[r2SCAN] 15R-ZnS: average volume per atom = 19.6 Å^3/atom; vs experimental value: volume = 19.85 Å³/atom (15-layer polytype, diffraction)
[r²SCAN+rVV10] Sr5Au4Te3 [P-3m1]: average volume per atom = 31.2 Å^3/atom